First-principles data

r2SCAN run on MgCd3Zn2Se6 (space group Cm, monoclinic) finished: length of lattice vector a = 15.61 angstrom, cell parameter along the b axis = 4.195 angstrom, cell length c = 10.03 angstrom, theoretical density = 5.077 g/cm³, average nearest-neighbour interatomic distance = 2.525 angstrom, angle β between the conventional lattice vectors a and c = 105.8 degrees
r2SCAN run on Fe8Pt6CoPd (space group P-1, triclinic), at 5 GPa finished: length of lattice vector a = 4.473 angstrom, cell parameter along the b axis = 7.068 angstrom, cell length c = 7.094 angstrom, theoretical density = 13.88 g/cm³, average nearest-neighbour interatomic distance = 2.505 angstrom, shortest center-to-vertex distance in the Pt coordination polyhedron = 2.505 angstrom
r2SCAN run on ScCo2C (space group P6222), at 10 GPa finished: length of lattice vector a = 4.643 angstrom, cell length c = 6.929 angstrom, theoretical density = 6.733 g/cm³, average nearest-neighbour interatomic distance = 2.025 angstrom, shortest center-to-vertex distance in the C coordination polyhedron = 1.836 angstrom, longest C bond length in the first coordination shell = 1.836 angstrom
r2SCAN run on Sn7S2Se2Te3 (space group R-3m, rhombohedral), +1.2% biaxial strain in the (0001) plane finished: length of lattice vector a = 4.380 angstrom, cell length c = 72.72 angstrom, theoretical density = 5.921 g/cm³, average nearest-neighbour interatomic distance = 3.031 angstrom, shortest center-to-vertex distance in the S coordination polyhedron = 2.953 angstrom, longest S bond length in the first coordination shell = 2.963 angstrom
r2SCAN run on ordered BaAu3Si0.5Ge0.5 (space group P4mm, tetragonal), at 8 GPa finished: length of lattice vector a = 6.238 angstrom, cell length c = 5.445 angstrom, theoretical density = 12.21 g/cm³, average nearest-neighbour interatomic distance = 2.606 angstrom, shortest center-to-vertex distance in the Si coordination polyhedron = 2.395 angstrom, longest Si bond length in the first coordination shell = 2.462 angstrom
r2SCAN run on ordered Zn0.6Cd0.2Hg0.2Se0.2Te0.8 (space group Pm, monoclinic), -3% uniaxial strain along [010] finished: length of lattice vector a = 7.701 angstrom, cell parameter along the b axis = 4.259 angstrom, cell length c = 18.29 angstrom, theoretical density = 6.159 g/cm³, average nearest-neighbour interatomic distance = 2.631 angstrom, shortest center-to-vertex distance in the Hg coordination polyhedron = 2.768 angstrom
r2SCAN run on TiVS2 (space group P-31m, trigonal) finished: length of lattice vector a = 5.606 angstrom, cell length c = 6.212 angstrom, theoretical density = 4.800 g/cm³, average nearest-neighbour interatomic distance = 2.425 angstrom
r2SCAN run on Nb3Al2 (space group P4/mbm, tetragonal), at 20 GPa finished: length of lattice vector a = 6.778 angstrom, cell length c = 3.365 angstrom, theoretical density = 7.147 g/cm³, average nearest-neighbour interatomic distance = 2.516 angstrom, shortest center-to-vertex distance in the Al coordination polyhedron = 2.403 angstrom, longest Al bond length in the first coordination shell = 2.678 angstrom
r2SCAN run on Hf2Zr2C3O (space group R-3m, rhombohedral), at 5 GPa finished: length of lattice vector a = 3.272 angstrom, cell length c = 31.92 angstrom, theoretical density = 9.957 g/cm³, average nearest-neighbour interatomic distance = 2.273 angstrom, shortest center-to-vertex distance in the O coordination polyhedron = 2.370 angstrom, longest O bond length in the first coordination shell = 2.370 angstrom
r2SCAN run on HfZrB (space group P2/m) finished: length of lattice vector a = 5.518 angstrom, cell parameter along the b axis = 3.181 angstrom, cell length c = 11.47 angstrom, theoretical density = 9.373 g/cm³, average nearest-neighbour interatomic distance = 2.477 angstrom, angle β between the conventional lattice vectors a and c = 99.02 degrees
r2SCAN run on BaMgAg2As2O8 (space group P-3) finished: length of lattice vector a = 5.471 angstrom, cell length c = 7.318 angstrom, theoretical density = 5.734 g/cm³, average nearest-neighbour interatomic distance = 1.903 angstrom
r2SCAN+D3(BJ) run on C14H8CuN6O2 (space group P-1, triclinic), at 3 GPa finished: length of lattice vector a = 4.015 angstrom, cell parameter along the b axis = 6.501 angstrom, cell length c = 10.98 angstrom, theoretical density = 2.129 g/cm³, average nearest-neighbour interatomic distance = 1.192 angstrom; vs observed: C14H8CuN6O2 (P-1): a = 4.172, b = 6.963, c = 11.361 Å (single crystal, 100 K, single-crystal X-ray diffraction, on the paper's own axes)
r2SCAN run on monoclinic niobium ditelluride (space group C2/m, monoclinic) finished: length of lattice vector a = 15.05 angstrom, cell parameter along the b axis = 3.694 angstrom, cell length c = 9.598 angstrom, theoretical density = 6.993 g/cm³, average nearest-neighbour interatomic distance = 2.750 angstrom, angle β between the conventional lattice vectors a and c = 111.6 degrees; vs observed: a = 19.39, b = 3.64, c = 9.38 Å (powder, X-ray diffraction, on the paper's own axes), density 7.6 g/cm³
r2SCAN run on Ta2NbN3 (space group P-6), -0.75% biaxial strain in the (0001) plane finished: length of lattice vector a = 5.176 angstrom, cell length c = 2.926 angstrom, theoretical density = 12.15 g/cm³, average nearest-neighbour interatomic distance = 2.073 angstrom, shortest center-to-vertex distance in the N coordination polyhedron = 2.027 angstrom, longest N bond length in the first coordination shell = 2.175 angstrom
r2SCAN run on Pd2AlSn (space group P21/c, monoclinic), -1.6% uniaxial strain along [001] finished: length of lattice vector a = 7.080 angstrom, cell parameter along the b axis = 6.653 angstrom, cell length c = 5.876 angstrom, theoretical density = 8.604 g/cm³, average nearest-neighbour interatomic distance = 2.555 angstrom, shortest center-to-vertex distance in the Al coordination polyhedron = 2.508 angstrom
r2SCAN+D3(BJ) run on C10H6O6 (space group C2/c, monoclinic), at 1.5 GPa finished: length of lattice vector a = 12.52 angstrom, cell parameter along the b axis = 6.482 angstrom, cell length c = 9.894 angstrom, theoretical density = 1.856 g/cm³, average nearest-neighbour interatomic distance = 1.172 angstrom, shortest center-to-vertex distance in the O coordination polyhedron = 1.013 angstrom; vs observed: C10H6O6 (C2/c): a = 13.226, b = 6.747, c = 10.358 Å (296 K, X-ray diffraction, on the paper's own axes)
PBEsol run on ScMnPt2 (space group P4/mmm) finished: length of lattice vector a = 4.061 angstrom, cell length c = 3.725 angstrom, theoretical density = 13.24 g/cm³, average nearest-neighbour interatomic distance = 2.755 angstrom, shortest center-to-vertex distance in the Mn coordination polyhedron = 2.755 angstrom, longest Mn bond length in the first coordination shell = 2.872 angstrom
r2SCAN+rVV10 run on AlB2N3 (space group Cm, monoclinic), at 1.5 GPa finished: length of lattice vector a = 12.76 angstrom, cell parameter along the b axis = 2.624 angstrom, cell length c = 7.362 angstrom, theoretical density = 2.800 g/cm³, average nearest-neighbour interatomic distance = 1.503 angstrom, shortest center-to-vertex distance in the Al coordination polyhedron = 1.757 angstrom
HSE06 run on ordered Cu2ZnSi0.5Ge0.5S4 (space group C2, monoclinic) finished: length of lattice vector a = 7.546 angstrom, cell parameter along the b axis = 10.46 angstrom, cell length c = 7.553 angstrom, theoretical density = 4.133 g/cm³, average nearest-neighbour interatomic distance = 2.238 angstrom, angle β between the conventional lattice vectors a and c = 90.00 degrees
r2SCAN+D3(BJ) run on TaMo2S3Se3 (space group Cm, monoclinic), +1% biaxial strain in the (001) plane finished: length of lattice vector a = 12.75 angstrom, cell parameter along the b axis = 3.334 angstrom, cell length c = 9.798 angstrom, theoretical density = 6.547 g/cm³, average nearest-neighbour interatomic distance = 2.462 angstrom, shortest center-to-vertex distance in the Ta coordination polyhedron = 2.435 angstrom
r2SCAN run on Al7P2AsSb4 (space group R3m, rhombohedral) finished: length of lattice vector a = 4.175 angstrom, cell length c = 71.86 angstrom, theoretical density = 3.732 g/cm³, average nearest-neighbour interatomic distance = 2.507 angstrom
r2SCAN run on Ga4AlAsSb4 (space group Imm2) finished: length of lattice vector a = 4.282 angstrom, cell parameter along the b axis = 4.284 angstrom, cell length c = 30.24 angstrom, theoretical density = 5.196 g/cm³, average nearest-neighbour interatomic distance = 2.609 angstrom
r2SCAN run on Nb11W (space group Immm, orthorhombic) finished: length of lattice vector a = 4.643 angstrom, cell parameter along the b axis = 9.302 angstrom, cell length c = 9.898 angstrom, theoretical density = 9.368 g/cm³, average nearest-neighbour interatomic distance = 2.821 angstrom, shortest center-to-vertex distance in the W coordination polyhedron = 2.805 angstrom
r2SCAN run on ordered CuInSe1.75S0.25 (space group Imm2, orthorhombic), -1.2% uniaxial strain along [010] finished: length of lattice vector a = 8.190 angstrom, cell parameter along the b axis = 8.105 angstrom, cell length c = 11.59 angstrom, theoretical density = 5.607 g/cm³, average nearest-neighbour interatomic distance = 2.428 angstrom, shortest center-to-vertex distance in the In coordination polyhedron = 2.533 angstrom